{"formula": "LiNbO3-type ZnTiO3", "sg": "R3c", "case": "In substituting for Zn, 1 in 8", "xc": "DFT (r2SCAN)", "ΔE_sub [eV]": 1.23}
{"formula": "TaSn2S4Se2", "case": "two-dimensional crystal", "xc": "WC", "workfunction [eV]": 5.51}
{"formula": "TaRh2Zn", "sg": "I4/mmm", "case": "(100) surface, 10.2 Å film", "xc": "DFT (PBEsol)", "γ_surf [J m-2]": 2.64}
{"formula": "GaAl2N3", "sg": "C2/m", "case": "(100) surface, 12.3 Å film", "xc": "hybrid DFT (HSE06)", "computed VBM–CBM gap [eV]": 3.19, "experimental value": "GaAl2N3 (alloy, P63mc): band gap 4.87 eV (film, optical transmittance and reflectance)"}
{"formula": "IrAg2CuAl4", "sg": "P3m1", "case": "neutral O interstitial, 32-atom cell, from the pure elements", "xc": "hybrid DFT (HSE06)", "remark": "doubtful: it includes the strain energy of another functional's geometry", "energy of formation [eV]": -1.85}
{"formula": "ZrRhAs", "sg": "F-43m, #216", "xc": "PBEsol+DMFT", "largest persistent d-electron local moment in the paramagnet [μ_B]": 0.009, "largest instantaneous d-electron local moment [μ_B]": 1.192}
{"formula": "Ge9Si7", "sg": "R3m, #160", "case": "neutral Ge vacancy defect (v_Ge) (site 5 of 9), calculated in a cell of 48 atoms", "xc": "DFT (r2SCAN)", "average outward displacement of the defect's nearest neighbors [Å]": -0.336, "max. displacement of host atoms [Å]": 0.421}
{"formula": "CaPt2Ga2", "sg": "P4/nmm, #129", "case": "neutral Pt antisite on the Ca site (Pt_Ca), calculated in a cell of 30 atoms", "xc": "hybrid DFT (HSE06)", "density of electronic states g(E) within roughly 0.4 eV on either side of the Fermi level [states/eV per atom]": 0.319}